Formula  Space group  System  Theory  Result  expt.
KRbFe4As4  Cmmm  -  PBE  density 5.271 g/cm³; mean distance to the nearest neighbour 2.567 Å; lattice constant a 5.281 Å; lattice constant b 14.63 Å; lattice constant c 5.281 Å; mean distance from the K site to its 12 nearest neighbours 3.555 Å  -
Re4Se5S3  Cm  -  r²SCAN+D3(BJ)  density 8.689 g/cm³; mean distance to the nearest neighbour 2.428 Å; lattice constant a 11.32 Å; lattice constant b 6.534 Å; lattice constant c 7.434 Å; β of the conventional cell 120.8 °  -
SiC  P-6m2  -  PBE  density 3.645 g/cm³; mean distance to the nearest neighbour 2.094 Å; lattice constant a 2.867 Å; lattice constant c 2.567 Å; shortest distance from Si to another atom 2.094 Å  SiC (moissanite (hexagonal), P63mc): density 3.2 g/cm³
CsCl-type PdLi  -  -1% isotropic strain within the (001) plane  PBEsol  density 7.339 g/cm³; mean distance to the nearest neighbour 2.554 Å; shortest distance from Li to its first shell of neighbours 2.554 Å; longest distance from Li to its first shell of neighbours 2.554 Å; strain normal to the (001) plane 1.551 %  -
CdVO3  P4mm  -  PBEsol  density 5.877 g/cm³; mean distance to the nearest neighbour 1.900 Å; lattice constant a 3.631 Å; lattice constant c 4.530 Å; mean distance from the Cd site to its 4 nearest neighbours 2.363 Å  -
normal spinel magnesium gallium oxide  -  -  PBEsol  density 5.168 g/cm³; mean distance to the nearest neighbour 1.981 Å; lattice constant a 8.365 Å; mean distance from the Mg site to its 4 nearest neighbours 1.972 Å  density 5.298 g/cm³ (spinel, X-ray density), a = 8.279 Å (spinel)
HfZr2Se6  I4/mmm  -  PBE  density 6.474 g/cm³; mean distance to the nearest neighbour 2.846 Å; lattice constant a 4.656 Å; lattice constant c 19.75 Å; mean distance from the Se site to its 4 nearest neighbours 2.851 Å  -
SbSI (antimony sulphoiodide)  Pnma  -  PBE+D3(BJ)  density 5.393 g/cm³; mean distance to the nearest neighbour 2.711 Å; lattice constant a 8.434 Å; lattice constant b 4.056 Å; lattice constant c 10.11 Å; mean distance from the I site to its 2 nearest neighbours 3.119 Å  density 5.33 g/cm³ (308 K, X-ray), a = 8.52, b = 4.1, c = 10.13 Å (diffraction, on the paper's own axes)